Within HSE06@PBE, CdO6Si2Zn (R3) is found to have a computed smallest direct gap of 4.949 eV.
S3W (P4/mbm) was studied in PBEsol, where its computed smallest direct gap equals 1.254 eV.
Within HSE06@PBE, orthorhombic tridymite (O2Si) (C2221) (-1.5% uniaxial strain along [010]) is found to have a computed smallest direct gap of 7.447 eV. In experiments on unstrained O2Si (P42/mnm), the optical gap is 8.75 eV (single crystal, 290 K, optical absorption threshold).
Within HSEsol, AlInP2 (P-4m2) is found to have a computed smallest direct gap of 2.054 eV. In the lab, Al0.5In0.5P (alloy, F-43m) shows a smallest direct gap of 2.61 eV (film, 6e+17 carriers per cm³, p-type cladding layer in laser structure, photoreflectance).
Within r²SCAN, a two-dimensional (2D) nanosheet of PbS is found to have a computed smallest direct gap of 1.956 eV.
Within HSE06, K3NaO6Te2 (P-3) (-2.4% biaxial strain in the (0001) plane) is found to have a computed smallest direct gap of 5.050 eV.
Within PBE, O2RbSc (R-3m) is found to have a computed smallest direct gap of 3.724 eV.
Within HSE06@PBE, AlGaInSb3 (Imm2) is found to have a computed smallest direct gap of 0.839 eV.